Computed values

SrMo₃O₆(PO₄)₂ (P2₁/m), evaluated at temperature T = 300 K by r2SCAN+U → frequency at 50% cumulative lattice thermal conductivity for 100 nm grains 63 cm-1
cubic perovskite strontium titanium trioxide, Nb-on-Ti substitution (Nb_Ti), under the most favorable growth conditions for the defect by r2SCAN with HSE06 band edges (remark: further charges may be stable; The perfect crystal gains by a distortion that a defect or a carrier set off in another calculation, so it is probably unstable at 0 K, and these numbers are for the undistorted form) → defect formation energy with EF halfway between the VBM and CBM -1.51 eV
Sb(0001) on Sn-ended Ti2SnC(0001) (211 MAX structure) by r2SCAN+rVV10 → work of adhesion (limited to the metal's work of cohesion) 0.44 J m-2
Cs₃OsCl₇ (P4/mbm), 189Os nuclear gamma resonance (NGR) spectrum by r2SCAN+rVV10 → electric quadrupole interaction parameter eQV_zz for osmium 29.23 mm/s, EFG Vzz (Os) 41.0 ×10²¹ V/m², quadrupole asymmetry parameter for osmium 0.04
CsLiOsCl₆ (P312) by r2SCAN+rVV10 → EFG Vzz (Li) 0.018 ×10²¹ V/m²
Ba₄Nb₃O₁₀ (I4/mmm) by r²SCAN → 450 nm reflectance 7 %, 550 nm reflectance 1 %, 633 nm reflectance 28 %, 650 nm reflectance 50 %
La₆OsCl₁₁ (C2/m) by r2SCAN+rVV10 → cohesive energy per atom with spin-orbit coupling (SOC) 5.05 eV per atom
CsSi(P2O7)F (P21) by r²SCAN → rms atomic displacement of cesium per Cartesian direction at 0 K 0.048 Å, rms atomic displacement of silicon per Cartesian direction at 0 K 0.042 Å, rms atomic displacement of phosphorus per Cartesian direction at 0 K 0.040 Å, rms atomic displacement of oxygen per Cartesian direction at 0 K 0.057 Å, rms atomic displacement of fluorine per Cartesian direction at 0 K 0.060 Å
K₃Na₂BiF₉ (P3̄m1) by r²SCAN → shortest Bi–F distance 2.13 Å, shortest Na–F distance 2.18 Å, shortest K–F distance 2.57 Å
Mn₂C (Pbcn) by r2SCAN + spin-orbit coupling → Mn orbital moment for magnetization along the a axis 0.012 μB, orbital magnetic moment of manganese with spins along the b axis 0.012 μB
Hg₃SiTe₂F₆ (C2/m) by r2SCAN+rVV10 → EFG Vzz (Si) 0.26 ×10²¹ V/m², quadrupole asymmetry parameter for silicon 0.36
zinc tantalate (P4₂/mnm), W-on-Ta substitution (W_Ta) by r2SCAN with HSE06 band edges → triple acceptor level (3-/2-) above Ev 4.29 eV, triple acceptor level (3-/2-) below Ec 0.18 eV
Mn2Ti3O8 (C2/m) by r2SCAN+U → rms vibrational amplitude of O in the a direction at 298 K 0.082 Å, rms displacement of O along the b axis at 298 K 0.078 Å, u_rms of O along c at 298 K 0.079 Å
spinel zinc cobaltite, after r2SCAN+U structural relaxation by G₀W₀@PBE → theoretical smallest direct gap 1.77 eV [observed: ZnCo2O4 (Fd-3m): optical gap 2.26 eV (film, optical transmission)]
Ce₅Cr₂S₁₂ (C2/m) by r²SCAN → average Bader volume of Ce 19.2 Å^3, average Bader volume of Cr 9.6 Å^3, average Bader volume of S 27.4 Å^3
SrAuZnSn₂ (I4̄m2) by r²SCAN → EFG Vzz (Au) -10.1 ×10²¹ V/m², quadrupole asymmetry parameter for gold 0.00
BiFeCr₂O₈ (C2/m) by r2SCAN+U shifted to the HSE06 gap → direct absorption edge (α = 10 μm⁻¹) 2.18 eV
MgHgSe₂ (P2₁/m) by r2SCAN+rVV10 → EFG Vzz (Hg) 55.0 ×10²¹ V/m², quadrupole asymmetry parameter for mercury 0.70
Tl₆MoBr₁₂ (P1̄) by r2SCAN+rVV10 → electron occupation of the 6p subshell per thallium atom 0.9, normalized first moment of the occupied Mo 4d projected density of states about EF -3.19 eV
YbAu₃Ga₇ (R3̄c), 197Au nuclear gamma resonance (NGR) spectrum by r²SCAN → electric quadrupole splitting at the gold nucleus -0.83 mm/s, EFG Vzz (Au) -7.82 ×10²¹ V/m², quadrupole asymmetry parameter for gold 0.19
molybdenum(IV) telluride (P6̄m2), p-type carriers by HSE06 + spin-orbit coupling → (S²σ/τ)_max at T = 300 K 8.1 ×10¹⁰ W/(m K² s), (S²σ/τ)_max at T = 600 K 18 ×10¹⁰ W/(m K² s), (S²σ/τ)_max at T = 900 K 32 ×10¹⁰ W/(m K² s)
CeOsGe₃ (I4mm), 189Os nuclear gamma resonance (NGR) spectrum by r²SCAN → δ(Os) relative to the ¹⁸⁹Ir source -0.03 mm/s, electric quadrupole interaction parameter eQV_zz for osmium -3.61 mm/s, EFG Vzz (Os) -5.07 ×10²¹ V/m², quadrupole asymmetry parameter for osmium 0.07
Bi2O2(SeO4) (Ccce), Bi vacancy by HSE (remark: further charges may be stable) → double donor level (+/2+) above Ev 0.53 eV
V3TeBr4Cl3 (P1) by r2SCAN+U+rVV10 → depth of the other spin channel's band edge below the valence band maximum 0.32 eV, CBM offset between the two spin channels 1.30 eV